Simulation summary

compound & space group & case & functional & remark & result & expt. \\
\hline
BeB2C2 & Pmmn, no. 59 & - & r2SCAN & - & a-axis hole effective mass 0.46 m_e; hole effective mass along the c axis 0.52 m_e; effective hole mass parallel to b 44 m_e & - \\
TiO (titanium oxide) & P1, no. 1 & - & r²SCAN+U & - & ∂Eg/∂p -10.8 meV/GPa; calculated ∂Eg/∂(ln V) 1.60 eV; calculated slope of the minimum direct gap vs. ln(V/V0) 2.17 eV; normalized volume derivative of the magnetic moment, (V/M)(dM/dV) 1.67; bulk modulus B 147 GPa & - \\
SrAgAu2Al & I-4m2 & - & r2SCAN & - & minimum Ag–Au interatomic distance 2.71 Å; minimum Au–Al interatomic distance 2.71 Å; minimum Sr–Au interatomic distance 3.31 Å & - \\
Bi3GaSb2O11 & Pc & - & r²SCAN shifted to the HSE06 gap & - & RI at 589 nm (30° from the c axis) 2.26; RI at 589 nm (along b) 2.27; real part of the refractive index at 589 nm with the electric field 15° off the a axis 2.27 & - \\
LaRu2P2 (lanthanum ruthenium phosphide) & I4/mmm, no. 139 & - & r2SCAN & metallic, and in good metals electrons carry most of the heat & electronic thermal conductivity from the Wiedemann–Franz law at 300 K 17 W/m·K; ratio of bulk to shear moduli (K/G) 1.84; longitudinal wave velocity 5.37 km s⁻¹; shear wave velocity 3.02 km s⁻¹; average sound velocity 3.36 km s⁻¹; θD 383 K; minimum lattice contribution to the thermal conductivity 0.93 W/m·K & - \\
Mn2Fe4Ge2C & Fmmm, no. 69 & - & r2SCAN & - & normalized volume derivative of the magnetic moment, (V/M)(dM/dV) 0.88; bulk modulus B 138 GPa & - \\
Ti-Co compound Ti5Co3 & P4/mmm, no. 123 & - & r²SCAN + spin-orbit coupling & - & spin magnetization 0.20 T & - \\
SrMg3GeN4 & Cm, no. 8 & - & r2SCAN & - & volume per atom 13.1 Å^3/atom & - \\
Pd2Pt5Ga & Pbam & - & r2SCAN & - & Ga 4p orbital occupancy per atom 2.1; occupied Ga 4p band centre relative to EF -4.54 eV & - \\
Y2RuIn & P4/mmm & - & r2SCAN & - & ⟨ε2^inter⟩ (800–2500 nm) 24 & - \\
CmCl3 & P63/m, no. 176 & - & HSE06 & - & calculated minimum direct band gap 5.61 eV; calculated band gap with SOC 5.26 eV & - \\
CaCu2F6 (calcium copper fluoride) & C2/m, no. 12 & - & r2SCAN & - & minimum Cu–F interatomic distance 1.88 Å; minimum Ca–F interatomic distance 2.25 Å & - \\
W-Ru-Ir compound W2RuIr5 & Amm2, no. 38 & - & r2SCAN & - & calculated energy band gap 0.00 eV & - \\
Sc6AlAs2 (scandium aluminum arsenide) & P-62m, no. 189 & - & r2SCAN & - & plasma frequency 1.75 eV; root mean square (RMS) electron velocity on the Fermi surface 2.31 ×10⁵ m/s; resistivity–mean free path product (ρλ) 39.9 ×10⁻¹⁶ Ω m²; minimum plasma frequency 1.51 eV; largest principal plasma frequency 2.15 eV; ρ × λ (best axis) 26.4 ×10⁻¹⁶ Ω m² & - \\
Ba-Ir-Ga compound BaIrGa3 & P-1, no. 2 & - & r2SCAN & - & D(EF) with spin-orbit interaction 0.20 per eV per atom & - \\
V-Co-Rh-Zn compound VCoRhZn & P4mm, no. 99 & - & r2SCAN & - & V 3d orbital occupancy per atom 3.9; occupied V 3d band centre relative to EF -2.56 eV; Co 3d orbital occupancy per atom 7.8; occupied Co 3d band centre relative to EF -2.51 eV; Rh 4d orbital occupancy per atom 8.4; occupied Rh 4d band centre relative to EF -3.21 eV & - \\
Ag2Co2F7 (silver cobalt fluoride) & I41/amd, no. 141 & - & HSE06 & - & max. abs. magnetic moment per Co atom (within atomic spheres) 2.90 μ_B; max. abs. magnetic moment per F atom (within atomic spheres) 0.12 μ_B & - \\
YFe2C2 (yttrium iron carbide) & Fddd, no. 70 & - & r2SCAN & - & ratio of absorption cross-section to particle volume for a small sphere suspended in water at wavelengths of 400 to 700 nm 16 μm²/μm³; ratio of absorption cross-section to particle volume for a small sphere suspended in water at wavelengths of 700 to 1350 nm 4.8 μm²/μm³ & - \\
Ag3AuTe2 (silver gold telluride) & Ibam, no. 72 & - & HSE06 & - & calculated band gap with SOC 0.00 eV & Ag3AuTe2 (cubic petzite, I4132): band gap 0.58 eV (powder, 300 K, UV-Vis-NIR diffuse reflectance) \\
La2Sb2O7 & P1, no. 1 & - & r2SCAN & - & elastic modulus c24 -5.4 GPa; elastic modulus c25 -5.7 GPa; elastic modulus c26 -5.8 GPa; elastic modulus c34 2.9 GPa; elastic modulus c35 -0.5 GPa; elastic modulus c36 1.5 GPa & - \\
Bi25FeO40 (bismuth iron oxide) & P23, no. 195 & - & r²SCAN+U & - & principal EFG component Vzz at the Fe site 0.00 ×10²¹ V/m² & - \\
Ba2AuF6 & Cmce & - & r2SCAN & - & principal EFG component Vzz at the Ba site 5.20 ×10²¹ V/m²; EFG asymmetry (Ba) 0.59; Ba quadrupolar coupling magnitude 29.7 MHz; highest NQR transition frequency for Ba 15.7 MHz & - \\
Sc3IrIn2Al3 & P-62m & 193Ir Mössbauer spectrum & r2SCAN & - & δ(Ir) relative to metallic Ir 1.06 mm/s & - \\
Nb-W-Mo compound NbWMo & P3m1, no. 156 & - & r2SCAN & - & (ρλ)_max (worst transport axis) 8.13 ×10⁻¹⁶ Ω m² & - \\